DFT results

monoclinic NbSe₈TaW₂ (space group Pm) by WC (remark: doubtful: it includes the strain energy of another functional's geometry) => formation enthalpy -0.38 eV per atom
VTa2C3 (space group P-3m1) by MACE-MPA-0 (machine-learned potential) => formation enthalpy -0.55 eV per atom
Cu2In2Bi (space group P3m1) by PET-OMat-S (machine-learned potential) => formation enthalpy 0.11 eV per atom
orthorhombic Si₄TaTi₂Zr (space group Pmmm) by DFT (PBE) (remark: doubtful: it includes the strain energy of another functional's geometry) => formation enthalpy -0.45 eV per atom
monoclinic Al₃N₈V₃ (space group Pm) by rev-vdW-DF2 (remark: doubtful: it includes the strain energy of another functional's geometry) => formation enthalpy -1.06 eV per atom
trigonal CdHgSSe (space group P3m1) by DFT (PBE) => formation enthalpy -0.41 eV per atom
Ba2Rh2N3F3 (space group Fmm2) by r2SCAN meta-GGA (remark: doubtful: it includes the strain energy of another functional's geometry) => formation enthalpy -1.40 eV per atom
orthorhombic Ge₇Si (space group Pmm2) by DFT-LDA => formation enthalpy 0.02 eV per atom
monoclinic N₆SnTi₅ (space group C2/m) by r2SCAN meta-GGA => formation enthalpy -1.38 eV per atom
rhombohedral LuO₃Y (space group R32) by DFT (PBEsol) => formation enthalpy -3.62 eV per atom
In4B2P3Sb3 (space group P3m1) by PET-OMAD-S (machine-learned potential) => formation enthalpy 0.12 eV per atom
tetragonal Al₃Zr by optB88-vdW => formation enthalpy -0.51 eV per atom; vs measured: formation enthalpy -206.4 kJ/mol (D023 tetragonal (tI16), 298 K, solution calorimetry in liquid Al)
MgMnGe2N4 (space group Cm) by MACE-MPA-0 (machine-learned potential) (remark: not the ground state) => formation enthalpy -0.13 eV per atom
rhombohedral MnNd₃Pt₅ (space group R3̄) by DFT (PBE) => formation enthalpy -0.89 eV per atom
hexagonal FeTaTe₄ (space group P6̄m2) by rev-vdW-DF2 => formation enthalpy -0.18 eV per atom
GaB3N2P2 (space group P3m1) by DFT (PBE) (remark: doubtful: it includes the strain energy of another functional's geometry) => formation enthalpy -0.28 eV per atom
hexagonal Cl₃CsSc (space group P6₃/mmc) by DFT (PBEsol) (remark: doubtful: it includes the strain energy of another functional's geometry) => formation enthalpy -2.07 eV per atom
orthorhombic Ca₂NbO₆Sc (space group Pmm2) by r2SCAN meta-GGA (remark: doubtful: it includes the strain energy of another functional's geometry) => formation enthalpy -3.24 eV per atom
orthorhombic BiO₆Pb₂Sc (space group Imm2) by DFT (PBE) => formation enthalpy -1.60 eV per atom
Ti10CrSb5 (space group I422) by DFT (PBE) => formation enthalpy -0.44 eV per atom
monoclinic PtS₄Ti (space group P2/m) by rev-vdW-DF2 (remark: doubtful: it includes the strain energy of another functional's geometry) => formation enthalpy -0.98 eV per atom
orthorhombic CdMg₆Se₈Zn (space group Cmmm) by revPBE+D3 => formation enthalpy -1.21 eV per atom
Ge2Bi2Te5 (space group Cm) by PET-OMat-S (machine-learned potential) => formation enthalpy -0.11 eV per atom; vs measured: Ge2Bi2Te5 (P-3m1): formation enthalpy -210 kJ/mol (powder, 298 K, EMF of concentration cells)
Ag4GaAl7 (space group R3m) by DFT (PBEsol) => formation enthalpy -0.03 eV per atom
rhombohedral PbSe₂Sn (space group R3̄m) by MACE-MPA-0 (machine-learned potential) => formation enthalpy -0.50 eV per atom
monoclinic Se₄SnW (space group P2/m) by vdW-DF-cx => formation enthalpy -0.30 eV per atom
tetragonal LaOF (space group P4/nmm) by DFT (PBEsol) => formation enthalpy -3.93 eV per atom; vs measured: LaOF (R-3m): formation enthalpy -1211 kJ/mol (powder, 298 K, oxide melt drop solution calorimetry)
orthorhombic Ag₂Ni₃Ru₅ (space group Cmmm) by PET-OMat-S (machine-learned potential) => formation enthalpy 0.45 eV per atom
MnIr6Zn5C3 (space group Pmma) by DFT (PBE) => formation enthalpy 0.17 eV per atom
monoclinic AlCoNb₂S₂ (space group Pm) by DFT (PBEsol) => formation enthalpy -0.74 eV per atom
rhombohedral C₅Ta₄V (space group R3̄m) by DFT (PBEsol) => formation enthalpy -0.62 eV per atom
hexagonal Pb₃Si₃V₁₀ (space group P6̄2m) by SevenNet-0 (machine-learned potential) => formation enthalpy 0.12 eV per atom